First-principles data

Crystal & Symmetry & experimental value & Theory & Volume [Å³/atom] \\
\hline
Ba4PbTi3O12 & Pm & - & GGA-PBEsol & 13.4 \\
iron diantimonide (FeSb$_2$) & Pnnm, no. 58 & volume 20.32 Å³/atom (diffraction) & r²SCAN & 21.1 \\
La4Au2O9 & P-421c & La4Au2O9 (Pbcn): volume 15.46 Å³/atom (diffraction) & r²SCAN & 15.8 \\
Ta$_4$CN & P312, no. 149 & - & r2SCAN+rVV10 & 13.4 \\
Al$_3$Ni$_2$CoY$_3$ & P-62m, no. 189 & - & r²SCAN & 18.0 \\
Bi$_4$Ni$_3$Sc$_6$ & P-4m2, no. 115 & - & r2SCAN+rVV10 & 20.9 \\
CaGaGeN3 & Cc & - & r²SCAN & 12.9 \\
SnInTe$_2$ & P4/mmm, no. 123 & - & r²SCAN & 31.3 \\
Ta3N & I4/mmm & - & r²SCAN & 14.7 \\
ReW$_2$Ta$_2$ & I4/mmm, no. 139 & - & r²SCAN & 16.4 \\
Al$_3$Nb$_2$Hf$_3$N & P6$_3$/mcm, no. 193 & - & r²SCAN & 16.7 \\
In$_3$ClF$_2$ & P2$_1$3, no. 198 & - & r²SCAN & 24.4 \\
Ga$_3$TlO$_6$ & Pna2$_1$, no. 33 & - & r2SCAN+rVV10 & 11.2 \\
ScHTe & P63/mmc & - & r²SCAN & 16.9 \\
CoTa$_3$B$_5$ & Amm2, no. 38 & - & r²SCAN & 9.9 \\
Ni$_2$Ti$_4$O & R3m, no. 160 & Ni2Ti4O (Fd-3m): volume 12.98 Å³/atom (diffraction) & r²SCAN & 12.9 \\